Benchmark for Pd5InSe (P4/mmm)

Lattice constant c
- calculated, r2SCAN: 7.075 Å
- experiment: 6.986 Å (powder diffraction)
- experiment: 6.983 Å (powder XRD)

Lattice constant a
- calculated, r2SCAN: 4.047 Å
- experiment: 4.029 Å (powder diffraction)
- experiment: 4.027 Å (powder XRD)